Simulation summary

| Compound | Symmetry | System | Functional | Result | expt. |
|---|---|---|---|---|---|
| Cs2AgBiCl6 double perovskite | Fm-3m | -2.25% biaxial strain in the (001) plane, other dimensions held | DSH | calculated smallest direct gap 4.880 eV | - |
| In3Y4BN8 | P3m1 | at 5 GPa | HSE06 | calculated smallest direct gap 1.208 eV | - |
| CaRhO6Br | P312 | on the lattice of SrRhO6Br | revM11 | calculated smallest direct gap 7.521 eV | - |
| Ga2Al2NP3 | P3m1 | +3% uniaxial strain along [0001] | B3PW91 | calculated smallest direct gap 1.104 eV | - |
| Ca3WO6 | P21/c | - | LC-ωPBE | calculated smallest direct gap 10.33 eV; median energy of the optical transitions 15.83 eV | - |
| Pb4CdS3Se2 | R3m | - | HSE06 | calculated smallest direct gap 0.986 eV | - |
| β-zinc pyrovanadate | C2/m | -3% biaxial strain in the (001) plane | HSE06 | calculated smallest direct gap 4.032 eV; hole mass (harmonic mean over directions) 2.118 m_e | - |
| Hg2GaAlCl4 | Cm | - | DD-r²SCANH | calculated smallest direct gap 2.069 eV | - |
| Ag2HgSnS4 | Ama2 | - | TASK | calculated smallest direct gap 0.420 eV | Ag2HgSnS4 (wurtzite-stannite, Pmn21): band gap = 1.32 eV |
| YInAl2N4 | C2/m | - | HSE06 | calculated smallest direct gap 3.062 eV | - |
| NaIn3Sb2Te2 | P-4m2 | - | HSE06 | calculated smallest direct gap 0.867 eV | - |
| Cs2NaLi2Br5 | P1 | -1.5% uniaxial strain along [100] | GW (G0W0@r²SCAN) | calculated smallest direct gap 6.819 eV | - |
| Hg2GeSe4 | I-42m | - | MS0 | calculated smallest direct gap 0.805 eV | Hg2GeSe4 (I-4): band gap = 1.17 eV (powder, UV-vis diffuse reflectance) |
| C6H2Cl4 | P2_1/c | - | M05-2X | calculated smallest direct gap 7.325 eV | - |
| lakargiite (calcium zirconate) | - | - | DD-r²SCANH | calculated smallest direct gap 6.484 eV | - |
| gamma-silicon nitride | Fd-3m | +3% biaxial strain in the (111) plane | GFN1-xTB (tight binding) | calculated smallest direct gap 3.592 eV | unstrained Si3N4 (γ, spinel, Fd-3m): band gap = 5.05 eV (direct) |
| C8H6BrN3O2 | P-1 | - | r²SCAN+D4 | calculated smallest direct gap 3.201 eV | - |
| iridium trifluoride (IrF3) | R-3c | - | HSE06@PBE | calculated smallest direct gap 3.104 eV | - |
| Na4TeO5 | I4 | +1% biaxial strain in the (110) plane, other dimensions held | TPSSh | calculated smallest direct gap 3.187 eV | - |
| CdTe | R-3m | - | HSE06+D3 | calculated smallest direct gap 1.302 eV; shear modulus (Hill average) 11.89 GPa; Young's modulus (Hill average) 29.98 GPa; elastic constant C11 59.02 GPa; elastic constant C12 23.74 GPa; elastic constant C13 7.43 GPa | CdTe (F-43m): band gap = 1.44 eV (298 K), shear modulus = 13.9 GPa (polycrystal); CdTe (cubic, F-43m): Young's modulus = 36.52 GPa |
| KAu2P | I-42d | +0.75% biaxial strain in the (001) plane | PBEsol | calculated smallest direct gap 0.679 eV | - |
| carbon dioxide (CO2) | P4_2/mnm | - | DSH | calculated smallest direct gap 12.56 eV | - |
| LiTaOsSn | F-43m | - | r²SCANh | calculated smallest direct gap 2.249 eV | - |
| BiN2F5 | Immm | +3% biaxial strain in the (100) plane, other dimensions held | PBEsol0 | calculated smallest direct gap 5.371 eV | - |
| GeH3BCl5PPb | P21/m | at 1 GPa | DD-RSH-CAM | calculated smallest direct gap 3.301 eV | - |
| pyrochlore lanthanum stannate | - | +0.75% shear strain between [001] and [110] | PBE0 | calculated smallest direct gap 5.194 eV | unstrained La2Sn2O7 (cubic, Fd-3m): optical gap = 3.93 eV (hydrothermal powder, 13 nm crystallites, from absorption edge, UV-vis diffuse reflectance) |
| double perovskite strontium aluminum tantalate | Fm-3m | - | DD-r²SCANH | calculated smallest direct gap 6.121 eV; median energy of the optical transitions 12.27 eV | - |
| Ge3SSe5 | P31m | - | HSEsol | calculated smallest direct gap 0.975 eV | - |
| silver aluminum telluride (AgAlTe2) | Pna2_1 | - | HSE06 | calculated smallest direct gap 2.192 eV; hole mass (harmonic mean over directions) 0.371 m_e | AgAlTe2 (chalcopyrite, I-42d): band gap = 2.27 eV (300 K) |
| Ga8TeSe4S3 | P3m1 | -2.4% biaxial strain in the (0001) plane, other dimensions held | GW (G0W0@r²SCAN) | calculated smallest direct gap 1.465 eV | - |
| tetradymite-type Bi2Se2Te | - | - | BEEF-vdW | calculated smallest direct gap 0.995 eV | Bi2Se2Te (alloy, R-3m): band gap = 0.25 eV (ARPES at 10-80 K) |
| 4H-zinc sulfide | P6_3mc | +1% biaxial strain in the (11-20) plane | DD-PBE0 | calculated smallest direct gap 3.188 eV; median energy of the optical transitions 7.393 eV | unstrained ZnS (4H, P63mc): band gap = 3.85 eV |